YSc₂InN₄ (I4/mmm, No. 139), sheared by +4.5% between the [110] and [001] axes by HSEsol -> computed Eg 1.55 eV
hafnium(IV) selenide, 2D sheet by DFT-PBEsol -> computed Eg 0.43 eV
PdZnAl6 (Pmmm) by DFT-PBEsol -> computed Eg 0.00 eV
ZrTiN₂ (Pmmn, No. 59) by WC -> computed Eg 0.00 eV
Ruddlesden–Popper Li₂SrNb₂O₇ (I4/mmm, No. 139) by HSE06@PBE -> computed Eg 3.49 eV
scheelite-type thallium(I) pertechnetate by MS2 -> computed Eg 2.23 eV
Hg2Zn6S7Se (P3m1), +1% biaxial strain in the (11-20) plane by DFT-PBE -> computed Eg 0.70 eV
Sn₂Zn₃O₅ (Imm2, No. 44) by DFT-r2SCAN -> computed Eg 1.80 eV
InAlAsSb (R3m, No. 160) by LAK -> computed Eg 0.55 eV
cubic Li3Bi (Fm-3m) by DFT-HSE06 -> computed Eg 0.83 eV; vs experimental value: band gap 0.7 eV (thermal gap)
AuCu₃Sn₄ (C2/m, No. 12), sheared by +1.5% between the [010] and [100] axes by DFT (LDA) -> computed Eg 0.00 eV
Sc₂GaN₃ (P3̄m1, No. 164) by DFT-HSE06 -> computed Eg 1.92 eV
Al₃PAs₂ (C222, No. 21) by DFT-PBE -> computed Eg 1.35 eV
AlBNP (P6̄m2, No. 187), uniaxial strain ∥ [112̄0]: -3% by DFT (LDA) (remark: doubtful: the gap is so narrow that the bands may be crossed or inverted) -> computed Eg 0.09 eV
Pb₂HfTiO₆ (Fm3̄m, No. 225), (001) plane strained biaxially by -2.25%, remaining dimensions unchanged by DFT-PBEsol -> computed Eg 2.36 eV
K₂TaNbO₆ (P4mm, No. 99), uniaxial strain ∥ [100]: +0.75% by GLLB-SC -> computed Eg 3.61 eV; vs experimental value: unstrained KTa0.5Nb0.5O3 (alloy): band gap 3.6 eV
Ge₃Si₁₁ (Imm2, No. 44), under 3 GPa pressure by GFN1-xTB (tight binding) -> computed Eg 0.32 eV
mercury monoxide (P3₂21, No. 154) by DFT-HSE06 -> computed Eg 2.55 eV; vs experimental value: HgO (Pnma): band gap 1.9 eV (powder)
In₃GaP₄ (P4̄3m, No. 215) by DFT-PBEsol -> computed Eg 0.53 eV; vs experimental value: In0.75Ga0.25P (P63mc): band gap 1.6 eV (nanostructure, 10 K, photoluminescence assigned to band-to-band emission)
GeSi₃C₃Sn (P3m1, No. 156), uniaxial strain ∥ [11̄00]: -0.5% by DFT-PBEsol -> computed Eg 0.00 eV
gallium monoarsenide, 2D sheet by DFT-PBE -> computed Eg 0.00 eV
SiCO₄ (P2₁, No. 4), biaxial ε∥ = +2.4%, (010) plane by PBE0@PBE -> computed Eg 9.20 eV
WSSe (P3̄m1, No. 164), uniaxial strain ∥ [112̄0]: +1.5% by B3LYP -> computed Eg 1.70 eV; vs experimental value: WSSe (P3m1): optical gap 1.84 eV (film, 1 layer, photoluminescence band centre)
Li₃BiS₃ (R3c, No. 161) by PBE0 -> computed Eg 4.15 eV
lithium aluminum tetrafluoride (R3̄m, No. 166), under 2.5 GPa pressure by LAK -> computed Eg 7.63 eV
Mg6TeS2Se3 (C2) by DFT-PBEsol -> computed Eg 2.28 eV
NbV (Cmmm, No. 65) by DFT-r2SCAN -> computed Eg 0.00 eV
zinc blende aluminium arsenide, (001) plane strained biaxially by +2.25%, remaining dimensions unchanged by GW (G₀W₀@PBE) -> computed Eg 1.97 eV; vs experimental value: unstrained AlAs (F-43m): band gap 2.16 eV (298 K)
Ba₂RuPbO₆ (P4/mmm, No. 123), under uniaxial strain of +3.6% in the [100] direction, other dimensions fixed by DFT-PBE -> computed Eg 0.00 eV
PbGeSSe (Pm) by DFT (LDA) -> computed Eg 0.22 eV
Ge₂As₂Te₅ (P3̄m1, No. 164), biaxial ε∥ = -2%, (0001) plane by HSE06@PBE -> computed Eg 0.36 eV
CdP (Pbca, No. 61) by HSE06@PBE -> computed Eg 1.08 eV